{"formula": "pyrochlore lutetium pyrogermanate", "xc": "a learned potential, on slabs that it relaxed and DFT didn't", "area-weighted surface energy of the Wulff shape (MLIP-relaxed slabs, no DFT relaxation) [J m-2]": 1.91, "relative area of the predominant {hkl} family on the equilibrium crystal shape (ECS), from MLIP-optimized slabs without DFT reoptimization [%]": 88, "Wulff shape flatness (MLIP-relaxed slabs, no DFT relaxation)": 1, "Wulff shape elongation (MLIP-relaxed slabs, no DFT relaxation)": 1, "Wulff particle sphericity Ψ (surface slabs relaxed by a machine-learning force field, not DFT)": 0.94}
{"formula": "NiWO4 (nickel(II) tungstate)", "sg": "P2/c", "expt.": "volume = 10.65 Å³/atom (diffraction)", "xc": "hybrid DFT (HSE06)", "average volume per atom [Å3/atom]": 11}
{"formula": "NbO2 (niobium dioxide)", "sg": "P2_1/c", "case": "(111) surface", "xc": "DFT (r2SCAN)", "vacuum work function [eV]": 4.2}
{"formula": "UO2(SO4) (uranyl sulfate)", "sg": "P-1", "case": "(100) surface", "xc": "r2SCAN+rVV10", "surface formation energy [J m-2]": 0.1}
{"formula": "KTa12N16", "sg": "P-3m1", "xc": "DFT (r2SCAN)", "net magnetization [μB per atom]": 0.0}
{"formula": "ScPt5Si", "sg": "P4/mmm", "case": "(112) surface", "xc": "RPBE", "remark": "on (112), nearest to Pt and Sc", "E_a(CO2(g) dissociative adsorption, RPBE) [eV]": 0.71, "activation barrier E_a for CO2(ads) dissociation calculated with the RPBE functional [eV]": 0.82, "RPBE energy of the CO2 dissociation transition state relative to the gas-phase molecule and clean surface [eV]": 0.71, "RPBE energy of CO2 fragments coadsorbed on neighboring sites [eV]": 0.36}
{"formula": "CuBe2AlTe3Se", "sg": "P1", "case": "carriers: holes", "xc": "HSE06 with spin-orbit coupling where it matters, averaged at 300 K, over all directions", "HSE06 mean hole effective mass m_h* [m0]": 0.42}
{"formula": "GaAl3O6", "sg": "Pna21", "expt.": "GaAl3O6 (alloy, R-3c): band gap = 7.88 eV (film, XPS energy-loss onset)", "xc": "hybrid DFT (HSE06)", "calculated minimum direct band gap [eV]": 5.90, "calculated SOC-corrected band gap [eV]": 5.90}
{"formula": "NdFeSi", "sg": "P4/nmm", "xc": "r2SCAN+rVV10, with faces that a learned potential relaxed and DFT didn't", "E_form of a 5 nm particle from MLFF-relaxed slabs not re-relaxed in DFT [eV per atom]": -0.274}
{"formula": "TaPd12Tl3", "sg": "P4/mmm", "xc": "DFT (r2SCAN)", "formation energy [eV per atom]": -0.3}
{"formula": "CsK3SeS", "sg": "R-3m", "xc": "hybrid DFT (HSE06)", "calculated minimum direct band gap [eV]": 3.04, "calculated SOC-corrected band gap [eV]": 2.82, "crystallographic density D_x [g cm⁻³]": 2.56, "formation energy ΔE_cp relative to the most competing phases [meV/atom]": 21}
{"formula": "Zr2Cd3", "sg": "R-3m", "xc": "DFT (PBEsol)", "calculated energy band gap [eV]": 0.0}
{"formula": "ZrWTeO8", "sg": "C2", "xc": "DD-r2SCANH with spin-orbit coupling", "DD-r²SCANH direct–fundamental gap difference E_g,dir − E_g [eV]": 0.16}
{"formula": "ZnBeScAlO5", "sg": "Pc", "case": "(001) surface", "xc": "DFT (r2SCAN)", "surface formation energy [J m-2]": 1.1}
{"formula": "ZnGa2GeAs4", "sg": "I-42m", "xc": "r2SCAN+rVV10", "crystallographic density D_x [g cm⁻³]": 5.35, "formation energy ΔE_cp relative to the most competing phases [meV/atom]": 2, "energy of cohesion [eV per atom]": 3.33}
{"formula": "Sn2(OH)Cl2F3", "sg": "P1", "xc": "r2SCAN+rVV10", "shear modulus of elasticity [GPa]": 16, "modulus of elasticity [GPa]": 39}
{"formula": "Zr2AlC MAX phase", "xc": "DFT (PBEsol)", "average volume per atom [Å3/atom]": 17}
{"formula": "Fe7In(P2O7)4", "sg": "P1", "xc": "r2SCAN+U", "calculated SOC-corrected band gap [eV]": 0.95}
{"formula": "Mo6NiZn3N2", "sg": "P2_1", "case": "neutral v_N", "xc": "DFT (r2SCAN)", "net magnetic moment of the vacancy supercell relative to the pristine supercell [Bohr magnetons]": 0.00}
{"formula": "NaPrTe2(0001) slab", "sg": "R-3m", "xc": "r2SCAN+rVV10", "remark": "about 1.4 eV more on a face of like energy; 4f levels left out", "semilocal ionization energy [eV]": 3.61, "semilocal EA [eV]": 2.24}
{"formula": "ZnHfTeO6", "sg": "P312", "xc": "NEVPT2", "Ni²⁺ ³T_2 absorption band energy [eV]": 0.66, "Ni²⁺ ³T_1(F) absorption band energy [eV]": 1.13, "E(³T_1(P)) of Ni²⁺ [eV]": 2.88}
{"formula": "Ga4Sb3As", "sg": "I-42m", "xc": "r2SCAN+rVV10", "crystallographic density D_x [g cm⁻³]": 5.55, "formation energy ΔE_cp relative to the most competing phases [meV/atom]": 15, "energy of cohesion [eV per atom]": 3.18}
{"formula": "Mg3In7Te8", "sg": "R-3m", "xc": "r2SCAN+rVV10", "calculated energy band gap [eV]": 0.0}
{"formula": "CaPtSn2", "sg": "Immm", "case": "(105) surface", "xc": "DFT (r2SCAN)", "vacuum work function [eV]": 4.0}